Formula, Space group, System, Functional, Computed direct band gap [eV], expt.
SrAl2ZrO6, P4/mmm, under 9 GPa pressure, PBEsol, 2.349, -
Ag2Al2SeS3, C2, +3% biaxial strain in the (001) plane, PBE+D3(BJ), 1.588, -
SrAgSeBr, P4/nmm, -, PBEsol, 0.716, -
LiInCl2, P4/mmm, in the LiAgCl2 lattice, PBEsol, 2.535, -
SrBaF4, P4/mmm, -, PBEsol, 6.691, -
CdPSe3, R-3, "under biaxial strain of +2% in the (0001) plane, other dimensions fixed", HSE06@PBE, 2.149, -
2H-MoTe2, -, "under biaxial strain of +2% in the (0001) plane, other dimensions fixed", r2SCAN+rVV10, 0.969, "MoTe2 (P63/mmc): smallest direct gap 1.06 eV (roughly, as the A exciton's energy, at an unstated temperature, by spectroscopic ellipsometry, on exfoliated multilayer flakes)"
LaAlSe3, I-4m2, -, GW (G0W0 from PBE), 1.248, -